- trigonal copper iron selenide (P3m1), (0001) biaxial strain, ε = +1.5%: MS2 density of states N(E) averaged over approximately E_F ± 0.2 eV 1.089 states/eV per atom, average Fermi velocity 1.640 10⁵ m/s, spin polarisation near the Fermi level -50.79 %, maximum site-projected spin moment 3.477 μB
- LaYAl2O6 (I-42m), -1.5% biaxial strain in the (001) plane, other dimensions held: r2SCAN meta-GGA E_strained − E_unstrained 7.749 meV atom⁻¹, avg. in-plane stress (+ = tension) -7.731 GPa
- hafnium disulfide, ultrathin sheet: GGA-PBEsol E_vac − E_VBM 6.33 eV
- zinc aluminate spinel, (001) biaxial strain, ε = -2.4%: r2SCAN meta-GGA calculated minimum direct band gap 4.933 eV
- In4P3As (Cm), +1% biaxial strain in the (010) plane: GGA-PBEsol E_strained − E_unstrained 1.968 meV atom⁻¹, avg. in-plane stress (+ = tension) 1.217 GPa
- rhombohedral In2Ga3P5 (R3m): GFN1-xTB (tight binding) mean atomic volume 23.7 Å³/atom
- PbSi4Ge5 (I-4m2): GFN1-xTB (tight binding) frequency of the lowest Γ-point optical mode (negative values denote imaginary frequencies) 34.30 cm⁻¹
- monoclinic CrTiCN (Cm), +2.4% biaxial strain in (001), no Poisson relaxation: DFT-LDA magnetization M 0.00 Bohr magnetons per atom
- trigonal Hf4S3SeTe4 (P3m1): DFT-LDA mean atomic volume 25.0 Å³/atom
- CuPt-ordered In2PAs (R3m), (0001) biaxial strain, ε = +2%: GFN1-xTB (tight binding) frequency of the lowest Γ-point optical mode (negative values denote imaginary frequencies) 31.45 cm⁻¹
- monoclinic IrPt7Ge2Si6 (Pm): PET-OMat-S (machine-learned potential) (remark: without LO-TO splitting) highest phonon wavenumber at q = 0 (without LO–TO splitting) 396 cm⁻¹
- rhombohedral Cd2SeTe (R3m), same cell size and shape as Hg2SeTe: HSEsol calculated bandgap energy 0.82 eV
- wurtzite cadmium selenide, +0.75% shear deformation between [11-20] and [1-100]: DFT-LDA frequency of the lowest Γ-point optical mode (negative values denote imaginary frequencies) 33.20 cm⁻¹
- beta-sodium disulfide: GGA-PBE (remark: doubtful) static dielectric constant ε_0 8.1
- orthorhombic Hf2MoWSi8 (C222), same cell size and shape as Ti2MoWSi8: TPSS density of states N(E) averaged over approximately E_F ± 0.4 eV 0.294 states/eV per atom
- AlNbO4 (P-4m2), at 20 GPa: GW (G0W0@PBEsol) calculated bandgap energy 3.80 eV
- CdCoBr4, ultrathin sheet, under an in-plane biaxial strain of -2%: GGA-PBE magnetization M 0.50 Bohr magnetons per atom
- HfTi3AlN3 (P-6m2): GGA-PBEsol mean atomic volume 11.7 Å³/atom
- AuAg2Cu2In7 (P2), at 4 GPa: r2SCAN meta-GGA density of states N(E) averaged over approximately E_F ± 0.4 eV 0.336 states/eV per atom
- orthorhombic CuZnTe2 (Pmc2_1): GGA-PBE mean atomic volume 27.3 Å³/atom
- SrHfO3 (P63/mmc): HSE06 hybrid DFT calculated minimum direct band gap 5.277 eV; vs lab value: SrHfO3 (Pnma): band gap = 6.1 eV (film, spectroscopic ellipsometry)
- ScHf2TaO8 (I-4): MACE-MPA-0 (machine-learned potential) C11 372.7 GPa, C12 132.2 GPa, C13 76.46 GPa, C33 286.2 GPa, C44 7.76 GPa
- rhombohedral Ba4PtO6 (R-3c): GGA-PBEsol ρ 7.316 g/cm^3, mean nearest-neighbour (NN) spacing 2.308 Å, a 10.21 Å, unit cell dimension c 12.68 Å, average distance from the Ba site to its first coordination shell 2.763 Å; vs lab value: a = 10.21, c = 12.617 Å (K4CdCl6 type)
- cubic In4P3N (P-43m), (001) biaxial strain, ε = +0.8%: GGA-PBE ρ 4.963 g/cm^3, mean nearest-neighbour (NN) spacing 2.386 Å, shortest In–neighbor distance in the first coordination shell 2.280 Å, first-shell In bond distance (max.) 2.565 Å, strain component in the direction normal to (001) -0.892 %